Formula; Symmetry; Case; Method; Remark; Result; lab value
ordered CdSe₀.₅Te₀.₅; P4̄m2; -; r2SCAN meta-GGA; -; "a 4.497 Å; c 6.327 Å"; -
AgAlSe2; P42/m; Cd substituting for Al, 1 in 8; r2SCAN meta-GGA; -; "a 6.214 Å; c 6.146 Å; average nearest-neighbor distance at the 4-coordinate dopant site 2.683 Å; relative change in mean atomic volume -1.195 %"; -
Ru3Pt; P63/mmc; -; r2SCAN meta-GGA; -; "a 5.449 Å; c 4.326 Å"; -
Ge₂Se₃; C2/m; -; rev-vdW-DF2; -; "a 6.514 Å; b-axis length 3.757 Å; c 9.344 Å; ρ 5.703 g/cm³; average nearest-neighbor distance 2.637 Å; Ge–neighbour distance averaged over the 6 closest atoms 2.693 Å"; -
AuKPRb; Amm2; Sn-on-P substitution (4-fold site), on 1 of 8 sublattice sites; HSE06 hybrid DFT; -; "a 6.741 Å; b-axis length 10.22 Å; c 7.386 Å; average nearest-neighbor distance at the 2-coordinate dopant site 2.667 Å; relative change in mean atomic volume 4.781 %"; -
GeMnTa; P6̄2m; Nb-on-Ta substitution, on 1 of 9 sublattice sites; DFT (PBEsol); doubtful; "a 6.435 Å; c 3.544 Å; average nearest-neighbor distance at the 11-coordinate dopant site 2.774 Å; relative change in mean atomic volume 0.952 %"; -
O₇VY₃; C222₁; -; HSE06 hybrid DFT; -; "a 7.477 Å; b-axis length 10.27 Å; c 7.225 Å"; -
In5GaN6; Cm; -; r2SCAN meta-GGA; -; "a 12.81 Å; b-axis length 3.481 Å; c 8.260 Å"; -
P₃Pd₃Sr₂; Immm; -; r2SCAN meta-GGA; -; "a 4.200 Å; b-axis length 4.246 Å; c 34.34 Å"; a = 4.199, b = 4.212, c = 34.227 Å (diffraction, on the paper's own axes)
UPdGa; P-62m; Zn substituting for Pd (next to 6 Ga and 3 U), 16.7% Zn; DFT (PBEsol); -; "a 6.808 Å; c 4.165 Å; average nearest-neighbor distance at the 9-coordinate dopant site 2.756 Å; relative change in mean atomic volume 0.652 %"; -
Al₃As₄Ga₃Sb₂; P3m1; Pb-on-Al substitution (site 3 of 3), on 1 of 12 sublattice sites; r2SCAN meta-GGA; -; "a 4.164 Å; c 20.32 Å; average nearest-neighbor distance at the 4-coordinate dopant site 2.788 Å; relative change in mean atomic volume 1.857 %"; -
CrN₄V₂W; P6̄m2; S-on-N substitution (next to 3 V and 3 W), on 1 of 16 sublattice sites; r2SCAN meta-GGA; -; "a 2.797 Å; c 10.77 Å; average nearest-neighbor distance at the 6-coordinate dopant site 2.236 Å; relative change in mean atomic volume 3.160 %"; -